Simulation summary

crystal & space group & system & theory & remark & highest Γ-point phonon frequency [cm⁻¹] & experiment \\
\hline
AuZn2Zr & F-43m & - & DFT (PBEsol) & without LO-TO splitting & 190 & - \\
beta-divanadium pentoxide & - & -2.4% biaxial strain in the (001) plane & HSE06+D3(BJ) & without LO-TO splitting & 1167 & unstrained V2O5 (P21/m): highest zone-centre phonon 1017 cm⁻¹ (powder, Raman spectroscopy) \\